Simulation summary

GGA-PBEsol gives ZrGa3 in I4/mmm a V/N of 16.9 Å³/atom. Experiment gives it a volume of 17.21 Å³/atom (diffraction). r2SCAN+rVV10 gives PdPt2Co3O6 in C2/m, no. 12 a V/N of 10.2 Å³/atom. PET-OMat-S (machine-learned potential) gives SrVN2 in P2_1/c, no. 14 a V/N of 15.3 Å³/atom. GGA-PBE gives NbTi3O8 in C2/m, no. 12 (+1.5% (001) biaxial strain) a V/N of 11.2 Å³/atom. MACE-MPA-0 (machine-learned potential) gives Fe2Co3Pd3 in Fmmm, no. 69 a V/N of 13.2 Å³/atom. SevenNet-0 (machine-learned potential) gives AgCuAs2S2 in Pmn2_1, no. 31 (-1% (010) biaxial strain) a V/N of 21.7 Å³/atom. GGA-PBEsol predicts that RuSi2 in Fm-3m, no. 225 has a V/N of 14.9 Å³/atom. PET-MAD-S 1.6 (machine-learned potential) predicts that Li2SnPbI6 in P4/mmm has a V/N of 48.8 Å³/atom. GGA-PBEsol gives ordered Ni2Ge0.5Si0.5 in Pmc2_1, no. 26 (-0.8% (100) biaxial strain) a V/N of 11.0 Å³/atom. LDA predicts that TaVN2 in P-6 (at 1.5 GPa) has a V/N of 10.0 Å³/atom. LDA predicts that InGaNAs in R3m (+1% biaxial strain in the (11-20) plane) has a V/N of 18.3 Å³/atom. GGA-PBE predicts that Sc2O2Se in I-4m2, no. 119 has a V/N of 16.4 Å³/atom. GGA-PBEsol gives zincblende aluminium phosphide in F-43m, no. 216 (pressure: 1.5 GPa) a V/N of 20.1 Å³/atom. r²SCAN gives MgCdSe2 in R3m (+0.5% biaxial strain in the (10-10) plane) a V/N of 27.7 Å³/atom. PET-OMAD-S (machine-learned potential) gives calcium hydride bromide in P6_3/mmc, no. 194 a V/N of 18.3 Å³/atom. Experimentally, CaHBr (P4/nmm) has a volume of 19.62 Å³/atom (diffraction). GGA-PBEsol gives bismuth scandate in P3m1, no. 156 a V/N of 13.1 Å³/atom. When BiScO3 (C2) is measured, the volume is 13.73 Å³/atom (diffraction). MACE-MPA-0 (machine-learned potential) predicts that HfVO4 in R-3m has a V/N of 10.1 Å³/atom. PET-MAD-S 1.6 (machine-learned potential) predicts that W2MoSi6 in C2/m, no. 12 (-0.75% (001) biaxial strain) has a V/N of 13.2 Å³/atom. GGA-PBE predicts that ordered Cd0.5Zn0.5WO4 in P2, no. 3 (+0.8% [001] uniaxial strain) has a V/N of 12.4 Å³/atom. MEAM (force field) gives CSi2 in C2/m, no. 12 a V/N of 13.3 Å³/atom. PET-MAD-S 1.6 (machine-learned potential) predicts that ordered Al0.25Ga0.75P in P-43m, no. 215 has a V/N of 20.3 Å³/atom. GGA-PBEsol predicts that yttrium oxyselenide in I4/mmm, no. 139 has a V/N of 17.2 Å³/atom. LDA gives HfIrGe2Si2 in C2 (at 5 GPa) a V/N of 14.6 Å³/atom. PET-OMat-S (machine-learned potential) gives ordered Ge0.75Sn0.25 in C2/m, no. 12 a V/N of 26.9 Å³/atom. GFN1-xTB (tight binding) predicts that ordered Ga0.75Al0.25P0.5As0.5 in R3m, no. 160 has a V/N of 22.7 Å³/atom. r²SCAN gives Ba2ZrSnO6 in P4/mmm, no. 123 a V/N of 14.5 Å³/atom. r²SCAN predicts that Ru3Pt in Pmm2, no. 25 has a V/N of 14.0 Å³/atom. GGA-PBEsol gives ordered NiAs0.5Sb0.5 in Cm, no. 8 a V/N of 15.3 Å³/atom. Tersoff (force field) predicts that ordered Si0.125Ge0.875 in P3m1, no. 156 (-3% [0001] uniaxial strain) has a V/N of 21.8 Å³/atom. MACE-MPA-0 (machine-learned potential) predicts that Cd2HfSnO6 in R3, no. 146 has a V/N of 13.5 Å³/atom. GGA-PBEsol predicts that Au3CdPb in P3m1 (-0.5% uniaxial strain along [11-20]) has a V/N of 21.5 Å³/atom. GGA-PBE gives ordered HgS0.5Se0.25Te0.25 in P3m1, no. 156 (ordering with P3m1 symmetry, 40% of pairs unlike) a V/N of 30.6 Å³/atom.